DFT results

## bromargyrite (silver bromide)
AM05 results
calculated VBM–CBM gap: 0.88 eV
observed: band gap = 2.69 eV (single crystal, indirect)

## RhCo4Ni [P3m1], +2.25% uniaxial strain along [1-100], other dimensions held
PBEsol results
net spin moment: 1.31 Bohr magnetons per atom

## ordered Cd<sub>0.2</sub>Hg<sub>0.8</sub>S [#119]
B3LYP results
calculated VBM–CBM gap: 0.88 eV

## NiIn<sub>2</sub> [#225]
r2SCAN results
calculated VBM–CBM gap: 0.00 eV

## Ta2WMo3 [Amm2]
PBE results
mean density of states in a window of roughly ±0.2 eV centred on E<sub>F</sub>: 0.512 states/eV per atom

## rock-salt lithium chloride, biaxially strained by +3% in the (111) plane, cell otherwise fixed
LDA results
frequency of the lowest Γ-point optical mode (negative values denote imaginary frequencies): 187.2 cm^-1
average high-frequency dielectric constant: 3.104
directionally averaged long-wavelength refractive index: 1.762
Δn (n<sub>e</sub> − n<sub>o</sub>): -0.003
observed: unstrained LiCl (Fm-3m): electronic permittivity = 2.78, refractive index = 1.662 (at 589.3 nm, immersion method)

## TeCl2 [P42/mnm]
HSE06@PBE results
calculated direct band gap: 1.749 eV

## BaCdBiF [#129]
r2SCAN results
calculated VBM–CBM gap: 0.49 eV

## Ba<sub>2</sub>TiSnO<sub>6</sub> [#25], biaxially strained by +1.5% in the (001) plane
PBE results
calculated VBM–CBM gap: 1.62 eV

## Ca<sub>3</sub>MnNb<sub>2</sub>O<sub>9</sub> [#164]
PBE+U results
largest single-site spin moment (m<sub>max</sub>): 4.560 μB

## SnO<sub>2</sub> (tin dioxide), two-dimensional (2D) nanosheet, uniaxial strain ε<sub>yy</sub> = +2%, y in-plane and ⊥ shortest lattice vector
PBEsol results
electron affinity χ: 5.62 eV

## VMnFe<sub>4</sub> [#187]
PBE results
remark: doubtful
theoretical density: 7.675 g/cc
average nearest-neighbor distance: 2.414 Å
cell length a: 4.668 Å
lattice parameter c: 7.551 Å
average distance from the V site to its 16 nearest neighbors: 2.756 Å